Calculated properties

OsFeNi6 [C2/m], +3% biaxial strain in the (001) plane by MACE-MPA-0 (machine-learned potential) → cell volume per atom 12 Å³/atom
InGaAl2N4 [#82], +2.4% uniaxial strain parallel to [100] by DFT-LDA → strain energy per atom 3.369 meV per atom, uniaxial normal stress (compression negative) 4.059 GPa
Ga2AlSbAs2 [#8], ε_biax = +1% in the (001) plane by SCAN → m_e* 0.05 m₀
MoNbCN [#160] by vdW-DF → cell volume per atom 11 Å³/atom
Ge5Si3 [#8] by DFT (r2SCAN) → minimum first-shell coordination distance d_min of Si 2.375 Å, longest Si bond length in the first coordination shell 2.409 Å
SrCaSn2O6 [#123] by DFT (PBE) → cell volume per atom 14 Å³/atom
ZrGeSi2O8 [#5] by DFT (PBEsol) → formation energy from the elements -2.6 eV/atom
Sn2OH2 [#12], ε_biax = -1.5% in the (010) plane by rev-vdW-DF2 → longest Sn bond length in the first coordination shell 2.173 Å, out-of-plane strain normal to (010) 0.348 %
CoPd3GeSi3 [#6], ε_biax = -1% in the (001) plane by DFT-LDA → cell volume per atom 14 Å³/atom
BaAg2Se2 [#139] by DFT (r2SCAN) → lowest Γ-point phonon frequency excluding acoustic modes (imaginary reported as negative) 47.46 cm^-1
Bi2SeTe2, isolated sheet by optB88-vdW (remark: doubtful) → E_vac − E_CBM 5.1 eV
ZrOs2 [#194], at p = 4.5 GPa by DFT (PBE) → D(E) averaged from about 0.4 eV below to about 0.4 eV above E_F 0.902 states/eV per atom
PbV3O8 [#65] by DFT (PBEsol) → crystal density 6.247 g cm⁻³, ⟨d_NN⟩ 1.921 Å, cell parameter a 6.443 Å, lattice parameter b 6.612 Å, length of lattice vector c 6.090 Å, mean bond length between the V site and its 6 nearest neighbours 1.918 Å
La2TiGaO6 [#123], at p = 5 GPa by DFT (PBEsol) → cell volume per atom 11 Å³/atom
Ti4CoNiCu2 [#99] by DFT (PBE) → cell parameter a 3.082 Å, length of lattice vector c 11.79 Å, crystal density 6.466 g cm⁻³, ⟨d_NN⟩ 2.556 Å, minimum first-shell coordination distance d_min of Ni 2.528 Å, longest Ni bond length in the first coordination shell 3.082 Å
PtNi3Si4 [#146], -4.5% biaxial (0001) strain at constant perpendicular cell length by PET-OMAD-S (machine-learned potential) → strain energy per atom 67.36 meV per atom, direction-averaged in-plane stress σ_ip (positive for tension) -22.45 GPa
RbBr (rubidium bromide) [#194] by DFT (PBE) → total (electronic + ionic) dielectric constant 4 [measured: RbBr (Fm-3m): static permittivity 4.9 (infrared reflectivity oscillator fit)]
MgGaAlSe4 [I-4] by SevenNet-0 (machine-learned potential) → lowest Γ-point phonon frequency excluding acoustic modes (imaginary reported as negative) 77.24 cm^-1
cubic perovskite cesium strontium trifluoride by DFT (PBEsol) → formation energy from the elements -3.4 eV/atom
ilmenite-type calcium metastannate, +1% uniaxial strain parallel to [0001] by HSE06@PBE → calculated energy gap 4.7 eV [measured: unstrained CaSnO3 (R-3): band gap 4.4 eV (powder, optical absorption)]
PdSnSb2 [R3m] by LAK → D(E) averaged from about 0.2 eV below to about 0.2 eV above E_F 0.366 states/eV per atom, mean Fermi speed 7.518 10⁵ m/s
β-LiAg [#221], -2% uniaxial strain parallel to [110] by PET-OMat-S (machine-learned potential) → lowest Γ-point phonon frequency excluding acoustic modes (imaginary reported as negative) 300.3 cm^-1
orthorhombic ruthenium diboride by DFT (PBE) → cell volume per atom 9 Å³/atom [measured: volume 8.97 Å³/atom (diffraction)]
Mg2Bi2O7 [#12] by DFT (r2SCAN) → m_e* 0.24 m₀